{"compound": "wurtzite CdO", "measured": "CdO (Fm-3m): volume = 12.94 Å³/atom (diffraction)", "method": "r2SCAN", "volume [Å³ per atom]": 16.2}